Computed values

Formula	Symmetry	System	experiment	Theory	Remark	Result
CdO2Pb	-	freestanding sheet	-	MACE-MPA-0 (machine-learned potential)	without LO-TO splitting	ω_max(Γ) 477 cm⁻¹
orthorhombic MgN2Si	-	+3% biaxial strain parallel to (010), zero out-of-plane strain	MgN2Si (Pna21): smallest direct gap = 6.35 eV (film, optical transmittance)	HSE06@PBE	-	calculated E_g^dir 5.302 eV
Al2BaO6Sn	P4/mmm, tetragonal	-	-	PW91	-	E_f -2.3 eV per atom
GeO6Ti2	C2, monoclinic	using the HfTi2O6 cell parameters	-	GGA-PBE	-	calculated E_g^dir 3.197 eV
BiNaS2	R-3m, rhombohedral	-	BiNaS2 (alloy, Fm-3m): band gap = 1.4 eV (nanostructure, optical absorption)	GGA-PBEsol	-	calculated band-gap energy 1.4 eV
Br2Ca2CuO2	-	freestanding sheet, biaxially strained in plane by +1.6%	-	GGA-PBEsol	-	DOS within ~0.2 eV of E_F 0.134 states/eV per atom; strain energy E_s 5.873 meV/atom; mean in-plane 2D stress (positive = tensile) 2.688 N/m
In4MgO8Zn	F-43m, cubic	under biaxial strain of -2% in the (001) plane	-	PET-OMat-S (machine-learned potential)	-	strain energy E_s 5.962 meV/atom; average of the two in-plane principal stresses (tension taken as positive) -3.798 GPa
CuF2	Pbca, orthorhombic	-	CuF2 (P21/c): ordered moment = 0.75 μB (for Cu, at 1.9 K, by neutron diffraction, on a powder)	rVV10	not the ground state	highest Gamma-point phonon wavenumber of the calculated cell 482.3 cm⁻¹; maximum local spin moment 0.727 Bohr magnetons
ordered In0.75Ga0.25Bi	P-43m, cubic	-	-	PET-OMat-S (machine-learned potential)	-	mean atomic volume 39 Å3/atom
Ga3PAs2	Cm	+2% uniaxial strain along [010]	-	HSE06@PBE	-	calculated band-gap energy 1.2 eV
Mg2ZnCl6	-	sheet	-	PBE+D3(BJ)	-	VBM depth below vacuum 7.9 eV
BaIrO4Sr	I4mm, tetragonal	under biaxial strain of +2.4% in the (001) plane	-	LDA	-	DOS within ~0.2 eV of E_F 0.581 states/eV per atom